Computed values

A 2D form of tetragonal CdTeMoO6 in P-42_1m (1-layer slab) was studied in SCAN, where its CBM effective mass equals 1.05 mₑ.
Within MACE-MPA-0 (machine-learned potential), monoclinic HfGeSi2O8 in P2_1 is found to have a volume of 18 Å3/atom.
A B_C center in orthorhombic CsCNS in Pnma (doped with 25% boron) was studied in GGA-PBEsol, where its net μ_spin per cell equals 1 Bohr magnetons and its maximum local spin moment equals 0.361 Bohr magnetons.
Within PET-MAD-S 1.6 (machine-learned potential), a V_Y^0 center in hexagonal Ru3YB2 in P6/mmm (pure-element reservoirs, 36-atom supercell) is found to have an E_f of 4.1 eV.
trigonal SiGe in P3m1 was studied in GGA-PBE, where its lattice constant a equals 3.953 Å and its unit cell dimension c equals 6.524 Å.
A neutral H vacancy (site 2 of 3) in CsLiH4SO5 in Cm (24-atom cell, from the pure elements) was studied in PBE+D3(BJ) (remark: doubtful: it includes the strain energy of another functional's geometry), where its E_f equals 2.8 eV.
MgSnSe2 in P4/mmm was studied in MACE-MPA-0 (machine-learned potential), where its volume equals 25 Å3/atom.
Within GGA-PBEsol, Si4Ge2CSn in P3m1 is found to have a ΔH_f of 0.4 eV/atom.
Within GGA-PBE, the NaCl-type caesium iodide(001) surface (t_film = 11.5 Å) is found to have a surface energy σ of 0.1 J/m2.
Within BLYP, CoNiAl2 in Pmma is found to have an electronic density of states near the Fermi level (within about 0.2 eV) of 0.543 states/eV per atom.
Within GGA-PBE, anatase TiO2 in I41/amd is found to have a calculated direct gap E_g,dir of 2.458 eV. Experimentally, it has a smallest direct gap of 3.5 eV (anatase).
The (0001) surface plane of hexagonal Lu (lutecium) in P6_3/mmc (t_film = 5.5 Å) was studied in r²SCAN, where its calculated energy band gap equals 0.0 eV. In the lab, bulk Lu (P63/mmc) shows a band gap of 0 eV (a metal, no gap).
The (110) surface of zinc-blende SnC in F-43m (9.0 Å film, hydrogen-capped) was studied in HSE06@PBE, where its conduction band minimum below the vacuum level equals 2.5 eV.
Within r²SCAN, a Si_Al center in cubic Al2Rh in Fm-3m (1-in-16 replacement) is found to have a lattice constant a of 5.812 Å, an average bond length at the dopant site (4 nearest neighbors) of 2.427 Å and a change in average atomic volume of -0.711 %.
A N_i^0 center in Ir (iridium) (pure-element reservoirs, 27-atom supercell) was studied in PET-OMat-S (machine-learned potential), where its E_f equals 3.1 eV.
The (001) surface plane of Rh (metallic rhodium) (t_film = 15.2 Å) was studied in GGA-PBEsol, where its electronic density of states near the Fermi level (within about 0.2 eV) equals 1.455 states/eV per atom.
Within r²SCAN, monoclinic Mo4Se5S3 in Cm is found to have a calculated direct gap E_g,dir of 1.577 eV.
A V_Al^0 center in rhombohedral Al2Ru4NbTi in R-3m (calculated in a cell of 32 atoms) was studied in GGA-PBE, where its average nearest-neighbor outward relaxation at the defect site equals 0.004 Å and its maximum host-atom displacement Δr_max equals 0.038 Å.
monoclinic ZrHf3N4Cl4 in Cm was studied in SevenNet-l3i5+D3(BJ) (machine-learned potential) (remark: without LO-TO splitting), where its ω_max(Γ) equals 668 cm⁻¹.
Within GGA-PBE, a Zn_As center in rhombohedral Au3AsS3 in R3c (1-in-4 replacement) (remark: doubtful) is found to have a net μ_spin per cell of 0.002 Bohr magnetons and a maximum local spin moment of 0.000 Bohr magnetons.
A 2D form of 3R-molybdenum(IV) selenide (2-layer-thick film) was studied in PBE0@PBE (remark: doubtful), where its conduction band minimum below the vacuum level equals 3.3 eV.
Within AM05, the (110) surface of rock-salt ZrN in Fm-3m (6.4 Å film) (remark: doubtful: it includes the strain energy of another functional's geometry) is found to have a surface energy σ of 3.0 J/m2.
the rocksalt lanthanum monoantimonide(110) surface in Fm-3m (t_film = 6.8 Å) was studied in GGA-PBE (remark: doubtful: it includes the strain energy of another functional's geometry), where its surface energy σ equals 1.0 J/m2.
the orthorhombic IrSbS(100) surface in Pmn2_1 (t_film = 9.6 Å) was studied in PW91 (remark: doubtful: it includes the strain energy of another functional's geometry), where its surface energy σ equals 1.4 J/m2.
MgZr2TiBi2 in Immm was studied in LDA (remark: doubtful: it includes the strain energy of another functional's geometry), where its ΔH_f equals -0.2 eV/atom.
tetragonal HfTiO4 (hafnium titanate) in I4_1md was studied in GGA-PBEsol, where its average high-frequency dielectric constant equals 6.177, its orientationally averaged refractive index in the long-wavelength limit equals 2.485 and its n_e − n_o equals 0.170. Experiment gives HfTiO4 (orthorhombic, Pbcn) a refractive index of 2.08 (film, at 550 nm, as deposited, XPS Hf:Ti 0.48:0.52).
A 2D form of SnSSe was studied in RPBE+D3 (remark: doubtful), where its ionization potential (IP) equals 6.0 eV.
Within GGA-PBEsol, orthorhombic NbTaB2 in Amm2 is found to have an aggregate shear-wave velocity V_S of 4.493 km s⁻¹ and a Debye temperature from elastic wave velocities of 660.9 K.
Within MACE-MPA-0 (machine-learned potential), the trigonal AlNiCo(11-20) surface in P3m1 (t_film = 5.2 Å) is found to have a surface energy σ of 1.8 J/m2.
Within AM05, Fe3Si in Fm-3m is found to have an electronic density of states near the Fermi level (within about 0.4 eV) of 0.855 states/eV per atom, an electron spin polarization in an energy window around E_F of 24.64 % and a maximum local spin moment of 2.423 Bohr magnetons. In the lab, Fe3Si (Fm-3m) shows an ordered moment of 1.35 μB (DO3 ordered, for Fe, polarized neutron diffraction).
Within LDA, the hexagonal diamond elemental silicon(11-20) surface (H-terminated 11.4 Å slab) is found to have an ionization potential (IP) of 4.7 eV.
Within GGA-PBEsol, a thin (110)-oriented layer of InSb (indium monoantimonide) (roughly 9 Å in thickness, outermost Sb sites occupied by P) is found to have a conduction band minimum below the vacuum level of 4.3 eV.